Calculated properties

* ordered In0.5Ga0.5As0.5Sb0.5 in No. 25, (001) biaxial strain, ε = +1.2%: PET-MAD-S 1.6 (machine-learned potential) volume per atom 29.0 Å^3/atom
* GaAlO3 in No. 221: LAK volume per atom 9.7 Å^3/atom
* Zr2Mo2C3Si in No. 186, -1% axial strain in the [0001] direction: PET-MAD-S 1.6 (machine-learned potential) volume per atom 12.9 Å^3/atom
* Zr2Ti4NbN7 in No. 166, (0001) biaxial strain, ε = +1%: DFT (PBE) volume per atom 10.6 Å^3/atom
* Mg3NiGe2O8 in P-3m1: PBE+U volume per atom 11.2 Å^3/atom
* ordered ZnS0.5Te0.5 in No. 156, at a pressure of 1.5 GPa: PET-OMat-S (machine-learned potential) volume per atom 24.1 Å^3/atom
* Cs4SnWCl12 in No. 123: PET-MAD-S 1.6 (machine-learned potential) volume per atom 30.8 Å^3/atom
* ScVMo2 in No. 10: revPBE volume per atom 16.6 Å^3/atom
* edgarbaileyite (Hg6Si2O7), -0.5% axial strain in the [010] direction: DFT (PBEsol) volume per atom 16.8 Å^3/atom; vs observed: unstrained Hg6Si2O7 (C2/m): volume = 16.74 Å³/atom (diffraction)
* Y4P2S3 in No. 187: MACE-MPA-0 (machine-learned potential) volume per atom 25.0 Å^3/atom
* ordered TiNiGe0.5Si0.5 in No. 31: MACE-MPA-0 (machine-learned potential) volume per atom 13.7 Å^3/atom
* Ge2SiC in No. 115, (001) biaxial strain, ε = +2%: GFN1-xTB (tight binding) volume per atom 18.4 Å^3/atom